In the lab, CuWO4 (P-1) shows a density of 7.79 g/cm³ (distorted wolframite, single crystal, X-ray density, X-ray diffraction).
Q: What does PBEsol give for triclinic CuWO₄ in P-1?
A: The mass density is 7.77 g/cc.

Experimentally, RbH2PO4 (I-42d) has a formation enthalpy of -1569.7 kJ/mol (298 K).
Task: estimate the r²SCAN result for ferroelectric RDP (RbH₂PO₄).
Answer: heat of formation -1.96 eV/atom

Task: estimate the PBE result for MoS₂Cl₃ in Immm.
Answer: V/N 25.5 A^3/atom

Task: estimate the HSE06 result for CsBi(SO₄)₂ in P321.
Answer: calculated VBM–CBM gap 5.93 eV

Q: What does r²SCAN give for CaNiSi₃ in Cmmm?
A: The mass density is 3.65 g/cc, the E_hull (compound itself excluded from the hull) is 7 meV/atom, the cohesion energy is 4.64 eV/atom and the density of states at the Fermi level is 0.28 per eV per atom.

Task: estimate the r²SCAN result for MoP5 in P21/m.
Answer: net spin moment 0.00 μ_B/atom

Task: estimate the r²SCAN result for 12R-Ba₄PrMn₃O₁₂.
Answer: heat of formation -2.69 eV/atom

Q: What does r²SCAN give for CdTa2O6 in Cmc21?
A: The mass density is 8.45 g/cc and the cohesion energy is 6.51 eV/atom.

Task: estimate the r²SCAN result for LaMn₂AcO₆ in R32.
Answer: mass density 7.75 g/cc, E_hull (compound itself excluded from the hull) 7 meV/atom, cohesion energy 6.10 eV/atom and density of states at the Fermi level 0.10 per eV per atom

Q: What does r2SCAN+rVV10 give for CsRbSe in F-43m?
A: The V/N is 45.7 A^3/atom.

Q: What does r2SCAN+rVV10 give for CaZn₂Sb₂ in P-3m1?
A: The mass density is 5.48 g/cc, the E_hull (compound itself excluded from the hull) is -40 meV/atom and the cohesion energy is 2.79 eV/atom.

Q: What does r²SCAN give for Mn₃FePt₅Ga in P4/nmm?
A: The maximum local moment m_max is 4.07 Bohr magnetons, the μ_0M is 0.00 T, the modulus of the electron spin polarization P(E_F) is 0.0 % and the energy of the lowest non-ferromagnetic order relative to the ferromagnetic state is -168 meV per magnetic atom.

Task: estimate the r²SCAN result for Ba₂CrNpO₆ in P4/mbm.
Answer: V/N 14.3 A^3/atom

In the lab, MnSb2O6 (P321) shows a band gap of 1.78 eV (nanostructure, photoacoustic spectroscopy).
Task: estimate the HSE06 result for MnSb2O6 in P-31m.
Answer: calculated direct gap E_g^dir 2.87 eV

Task: estimate the r²SCAN result for KPdRuF7 in C2/c.
Answer: mass density 3.84 g/cc, E_hull (compound itself excluded from the hull) 53 meV/atom and cohesion energy 3.81 eV/atom

In experiments on Mg3NF3 (Pm-3m), the density is 3.18 g/cm³ (cubic, X-ray density, powder X-ray diffraction).
Q: What does r²SCAN give for Mg₃NF₃ in Pm-3m?
A: The mass density is 3.21 g/cc, the E_hull (compound itself excluded from the hull) is -15 meV/atom and the cohesion energy is 4.61 eV/atom.

Q: What does r²SCAN give for Mg3Ti4V2N9 in I41/a?
A: The heat of formation is -1.55 eV/atom.

Task: estimate the r²SCAN result for KLuF4 in Pmn21.
Answer: net spin moment 0.00 μ_B/atom

Task: estimate the PBE result for Cs₂ReOF₄ in P4/mmm.
Answer: V/N 22.7 A^3/atom

Q: What does PBE give for d-type KCuF₃?
A: The calculated direct gap E_g^dir is 0.49 eV.

Task: estimate the an optimally tuned hybrid with spin-orbit coupling result for Hf₂SnO₆ in Pnnm.
Answer: calculated VBM–CBM gap 5.56 eV

Q: What does the free ion's multiplets give for Eu₂BiO₄Cl in P4mm?
A: The μ_eff (free f ion, 300 K) is 3.1 Bohr magnetons.

Q: What does the learned potential PET-OMATPES, at its own relaxed structure and not DFT's give for Cu₂Mn₂OTe₂ in I4/mmm?
A: The relaxed volume (MLIP only) is 18.52 A^3/atom, the formation energy from geometry optimization with a machine learning interatomic potential alone is -0.622 eV/atom and the energy above hull after MLIP-only relaxation is 165 meV/atom.

Task: estimate the r²SCAN result for Li₂ClF in R-3m.
Answer: net spin moment 0.00 μ_B/atom